1. wurtzite GaAs (space group P6₃mc, no. 186): PET-OMAD-S (machine-learned potential) volume 22.7 Å³ per atom [experiment: GaAs (F-43m): volume 22.59 Å³/atom (diffraction)]
2. GaAlSbBi (space group P3m1, no. 156): PW91 (remark: doubtful) elastic constant C44 19.54 GPa, Poisson's ratio (Hill average) 0.271, longitudinal speed of sound in a polycrystal 3.628 km/s, transverse speed of sound in a polycrystal 2.034 km/s, elastic Debye temperature 212.2 K
3. cubic CsI, biaxial ε∥ = -1.2%, (110) plane: SCAN volume 47.8 Å³ per atom [experiment: unstrained CsI (Pm-3m): volume 47.62 Å³/atom (diffraction)]
4. NbZrO₄ (space group P4̄m2, no. 115): DFT (PBEsol) density 6.447 g/cm³, mean distance to the nearest neighbour 2.056 Å, lattice constant a 3.555 Å, lattice constant c 5.055 Å, mean distance from the Nb site to its 4 nearest neighbours 2.040 Å
5. Ta₃N₅ (space group Cmcm, no. 63), biaxial ε∥ = -3.6%, (001) plane: DFT-LDA mean electron effective mass 0.32 electron masses
6. K₅Sr₂Bi₃ (space group I4/mmm, no. 139): PBE0 computed smallest direct gap 1.025 eV
7. Ag₂S (space group Pn3̄m, no. 224): WC computed band gap 1.61 eV [experiment: Ag2S (P21/c): band gap 1.03 eV]
8. TaFe₃ (space group Fm3̄m, no. 225): MACE-MPA-0 (machine-learned potential) volume 13.0 Å³ per atom
9. Cd4Hg2STe5 (space group P3m1): MACE-MPA-0 (machine-learned potential) (remark: without LO-TO splitting) highest zone-center phonon frequency 237 cm⁻¹
10. Pb2SeTe (space group Pm), +3% biaxial strain in the (010) plane: DFT (r2SCAN) mean in-plane stress, positive in tension 1.563 GPa, hole mass (harmonic mean over directions) 0.232 m_e
11. VN (space group Fm3̄m, no. 225): DFT (r2SCAN) formation energy -1.16 eV per atom [experiment: formation enthalpy -217.3 kJ/mol (B1)]
12. Hf₂TiWO₈ (space group Pmmm, no. 47), under uniaxial strain of +2.4% in the [100] direction, other dimensions fixed: DFT (PBEsol) density of states within about 0.4 eV of the Fermi level 0.398 states/eV per atom, spin polarisation near the Fermi level 29.00 %, largest spin moment on one atom 0.708 μB, energy relative to the unstrained cell 8.549 meV/atom, uniaxial stress, positive in tension 9.864 GPa
13. Ta₂Nb₂VMoN₆ (space group P6̄, no. 174), under uniaxial strain of +1% in the [0001] direction: DFT (r2SCAN) lattice constant a 5.145 Å, lattice constant c 5.787 Å, density 9.745 g/cm³, mean distance to the nearest neighbour 2.059 Å, shortest distance from Nb to its first shell of neighbours 2.154 Å, longest distance from Nb to its first shell of neighbours 2.173 Å
14. SnSi4C5 (space group P3m1), +1.5% biaxial strain in the (0001) plane: DFT (PBEsol) lattice constant a 3.227 Å, lattice constant c 13.02 Å, density 4.119 g/cm³, mean distance to the nearest neighbour 1.910 Å, shortest distance from Sn to its first shell of neighbours 2.064 Å, longest distance from Sn to its first shell of neighbours 2.191 Å
15. Lu2TaNbO8 (space group C2): HSE06@PBE computed smallest direct gap 5.838 eV
16. AlGa3N4 (space group P3m1), -0.75% uniaxial strain along [11-20]: DFT (PBEsol) hole mass (harmonic mean over directions) 0.520 m_e, energy relative to the unstrained cell 0.576 meV/atom, uniaxial stress, positive in tension -2.239 GPa
17. MoReP2Cl2 (space group Cm): DFT (PBE) (remark: doubtful: it includes the strain energy of another functional's geometry) formation energy -0.12 eV per atom
18. LiH (space group Fm3̄m, no. 225), under uniaxial strain of -1.5% in the [110] direction: DFT (r2SCAN) computed band gap 3.50 eV
19. MgSnO₂ (space group P4mm, no. 99): PBE0@PBE computed smallest direct gap 3.596 eV
20. BaSrTa2O6 (space group P4/mmm): PET-OMat-S (machine-learned potential) lowest optical phonon at the zone centre (negative if imaginary) 60.46 cm⁻¹
21. BiInGa₂O₆ (space group R3̄, no. 148), R3̄ site ordering, fraction of unlike pairs = 100%: DFT-LDA mean electron effective mass 0.77 electron masses
22. ScInAlN₃ (space group C2/m, no. 12), (100)-plane biaxial strain: -3.6%, cell clamped out of plane: DFT-LDA mean in-plane stress, positive in tension -23.07 GPa
23. Y₂CrB₂ (space group P4₂/mnm, no. 136): DFT (PBE) formation energy -0.04 eV per atom
24. LaCuS₂ (space group P2₁/c, no. 14), under uniaxial strain of -1% in the [010] direction: hybrid DFT (HSE06) computed smallest direct gap 2.251 eV